Crystal & Space group & Functional & Average volume per atom [Å³/atom] & observed \\
\hline
orthorhombic NaGaSnO4 & Pnma & r2SCAN meta-GGA & 11.0 & - \\
Pm5Ni2 & C2/c & r2SCAN meta-GGA & 27.0 & - \\
tetragonal TaCu3 & P4/mmm & DFT (PBEsol) & 13.0 & - \\
rhombohedral ZrTaC2 & R-3m & DFT (PBEsol) & 11.7 & - \\
orthorhombic YBiNi2O7 & Imma & r2SCAN+U & 11.1 & - \\
Ti2Mo2C3 & C2/m & r2SCAN meta-GGA & 11.3 & - \\
triclinic AuAsI & P-1 & r2SCAN+rVV10 & 30.2 & - \\
tetragonal CuAl2AsSe2 & I-4m2 & r2SCAN meta-GGA & 22.0 & - \\
triclinic CuNb3O8 & P-1 & DFT (PBEsol) & 13.7 & CuNb3O8 (P21/c): volume 11.67 Å³/atom (diffraction) \\
tetragonal indium tellurate & P42/mnm & HSE06 hybrid DFT & 12.3 & - \\
Cs2RbTa3O6(BO3)2 & Cm & PBE0 & 13.7 & - \\
tetragonal AgMg2GaSe4 & I-42m & r2SCAN+rVV10 & 25.2 & - \\
PdGe2O6 & P42/mnm & HSE06 hybrid DFT & 9.6 & - \\
tetragonal Li2Ti6Zn & I4/mmm & r2SCAN+rVV10 & 17.1 & - \\
monoclinic Fr2Si4O9 & C2/m & r2SCAN meta-GGA & 17.9 & - \\
orthorhombic CsCuTe2S2 & P212121 & r2SCAN meta-GGA & 32.2 & - \\